First-principles data

| formula | symmetry | case | method | remark | highest Γ-point phonon frequency [1/cm] | experiment |
|---|---|---|---|---|---|---|
| monoclinic TlBi2O4F | C2/m | - | PBEsol | without LO-TO splitting | 465 | - |
| Al2SSe2 | Cm | - | PBEsol | without LO-TO splitting | 424 | - |
| D022 Al3V | - | +1% biaxial strain in the (110) plane | MACE-MPA-0 (machine-learned potential) | without LO-TO splitting | 333 | - |
| tetragonal GaInSbP | P4/nmm | - | PET-MAD-S 1.6 (machine-learned potential) | without LO-TO splitting | 221 | - |
| monoclinic TiCu2S3 | C2/m | - | PBEsol | without LO-TO splitting | 389 | - |
| Cd4Zn2SSe5 | P3m1 | - | Stillinger-Weber (force field) | without LO-TO splitting | 416 | - |
| Li2HfP2 | P-3m1 | - | PBEsol | without LO-TO splitting | 441 | - |
| VIr2Rh | P4/mmm | -1% biaxial strain in the (110) plane | PBEsol | without LO-TO splitting | 235 | - |
| tetragonal GaLiMg2S4 | I-42m | - | r2SCAN | without LO-TO splitting | 356 | - |
| hexagonal HfSi2 | P6_222 | - | HSE06 | without LO-TO splitting | 358 | - |
| rhombohedral Rh3Ca2As | R-3m | +1% biaxial strain in the (0001) plane | r2SCAN | without LO-TO splitting | 259 | - |
| SrMoF6 | I4/m | +2% uniaxial strain along [110], other dimensions held | r2SCAN | doubtful: the run may have ended in a false, metastable or unconverged electronic or spin state; without LO-TO splitting | 630 | - |
| tetragonal Nb2ZrN | P4/nmm | - | HSE06 | without LO-TO splitting | 556 | - |
| Au2Tl2I3Br5 | P1 | +3% biaxial strain in the (001) plane, other dimensions held | r2SCAN+rVV10 | without LO-TO splitting | 237 | - |
| hexagonal KClF2 | P6_3/mmc | - | LDA | without LO-TO splitting | 636 | - |
| hexagonal BaLaKF6 | P-6 | on the lattice of KLaPbF6 | PBEsol | without LO-TO splitting | 408 | - |
| VFe4AlPb2 | R-3m | - | PBEsol | without LO-TO splitting | 273 | - |
| tetragonal ordered Ge0.5Sn0.5S2 | I-4 | - | PET-MAD-S 1.6 (machine-learned potential) | without LO-TO splitting | 386 | - |
| rhombohedral Zn4Cd3Se7 | R3m | -2% biaxial strain in the (0001) plane | Stillinger-Weber (force field) | without LO-TO splitting | 330 | - |
| orthorhombic SiC | Imm2 | - | r2SCAN | without LO-TO splitting | 909 | SiC (3-layer polytype, F-43m): highest zone-centre phonon = 795 cm⁻¹ (Raman) |
| orthorhombic TiSi3C4 | Pmm2 | +1% biaxial strain in the (001) plane, other dimensions held | PBEsol | without LO-TO splitting | 810 | - |
| tetragonal YSbO2F2 | P-4m2 | - | SevenNet-0 (machine-learned potential) | without LO-TO splitting | 439 | - |
| ζ-Ti4N3 | - | - | PBEsol | without LO-TO splitting | 615 | - |
| Mg2ScPd2 | C2/m | - | PET-MAD-S 1.6 (machine-learned potential) | without LO-TO splitting | 280 | - |
| tetragonal Co2WVSb2 | P-4m2 | - | PBEsol | without LO-TO splitting | 273 | - |
| tetragonal Mg2K2PAs | P4mm | - | r2SCAN | without LO-TO splitting | 328 | - |
| wurtzite-derived Mg2SbN3 | - | - | PBEsol | without LO-TO splitting | 731 | - |
| monoclinic BiLaO2Se | P2_1/m | +3% uniaxial strain along [001] | PBEsol | without LO-TO splitting | 430 | - |
| tetragonal AuCuCs2Br6 | I4/mmm | - | PBEsol | without LO-TO splitting | 296 | - |
| B4NP2As | R3m | - | GFN1-xTB (tight binding) | without LO-TO splitting | 924 | - |
| rhombohedral In6NP4As | R3 | +2% biaxial strain in the (0001) plane | PBEsol | without LO-TO splitting | 435 | - |
| orthorhombic MgSr2Sb2 | Cmc2_1 | -2.4% uniaxial strain along [001], other dimensions held | PBEsol | without LO-TO splitting | 258 | - |